Simulation summary

HfZnAl (P-6m2) | r2SCAN meta-GGA | K0 124 GPa
C7H8ClNOZn (P212121) | r²SCAN+rVV10 | dNN(H–C) 1.08 Å | dNN(N–C) 1.34 Å | dNN(C–O) 1.40 Å | dNN(Zn–O) 1.94 Å | dNN(Zn–Cl) 2.20 Å
Bi4O5Br2 (P21) | HSE06 hybrid DFT | computed lowest direct bandgap 3.75 eV | computed E_gap with SO coupling 3.29 eV | computed lowest direct energy gap with spin–orbit effects 3.35 eV [experimental value: Bi4O5Br2 (monoclinic, P21): band gap = 2.27 eV (powder, nanostructure, UV-Vis diffuse reflectance)]
LaCu2InO4 (P-3m1) | r2SCAN meta-GGA | magnitude of e²qQ/h at the Cu site 48.4 MHz | Cu NQR frequency ν_NQR (highest line) 24.2 MHz | EFG tensor eigenvalue Vzz for In 12.4 ×10²¹ V/m² | In quadrupolar asymmetry parameter ηQ 0.00 | magnitude of e²qQ/h at the In site 232 MHz | In NQR frequency ν_NQR (highest line) 38.6 MHz
La2RuAl3 (R-3m) | r2SCAN meta-GGA | La 5d partial density of states at the Fermi level per eV per La atom 0.62 | La 4f partial density of states at the Fermi level per eV per La atom 0.11 | Ru 4d partial density of states at the Fermi level per eV per Ru atom 1.15 | Al 3p partial density of states at the Fermi level per eV per Al atom 0.33
PrEr3S6 (P21/m) | r2SCAN meta-GGA | average QTAIM atomic volume of Pr 19.3 Å3 | average QTAIM atomic volume of Er 14.9 Å3 | average QTAIM atomic volume of S 28.2 Å3
CaPd2Al3 (Cmcm) | r2SCAN meta-GGA | magnitude of e²qQ/h at the Pd site 104 MHz | Pd NQR frequency ν_NQR (highest line) 31.0 MHz
Li6Ni5O10 (P-1) | r²SCAN+U | magnetization 0.38 T | DOS spin polarization at EF 100 %
Hf2Mn (P-3m1) | r2SCAN meta-GGA | Bader partial charge averaged over Hf sites 0.45 e | Bader partial charge averaged over Mn sites -0.91 e
Mn2Fe4Ge2C (Fmmm) | r²SCAN + SOC | anisotropy constant K 1.64 MJ/m³ | magnetic anisotropy energy (MAE) 0.19 meV per magnetic atom
RbCaInTe3 (Cmcm) | r²SCAN+rVV10 | magnitude of e²qQ/h at the Ca site 1.53 MHz | Ca NQR frequency ν_NQR (highest line) 0.327 MHz | EFG tensor eigenvalue Vzz for In -10.3 ×10²¹ V/m² | In quadrupolar asymmetry parameter ηQ 0.54 | magnitude of e²qQ/h at the In site 192 MHz | In NQR frequency ν_NQR (highest line) 31.3 MHz
LaAu7Zn5 (Imm2) | r2SCAN meta-GGA | CIELAB lightness L* 87 | redness (a*) -1 | CIELAB b* 6 | colour coordinate C* (CIELAB) 6
Ra2ScOsO6 (Fm-3m) | r2SCAN meta-GGA | electron band mass 0.75 m_0
Mg4Ag3Ge (R-3m) | r2SCAN meta-GGA | volume 18.2 Å^3/atom
Rb2KPdO2 (Pnnm) | r²SCAN+rVV10 shifted to the HSE06 gap | refractive index na at 589 nm 1.78 | RI at 589 nm (along b) 1.99 | index of refraction along c at a wavelength of 589 nm 1.82
rock-salt LiCl (Fm-3m) | r2SCAN meta-GGA | average QTAIM atomic volume of Li 3.6 Å3 | average QTAIM atomic volume of Cl 29.8 Å3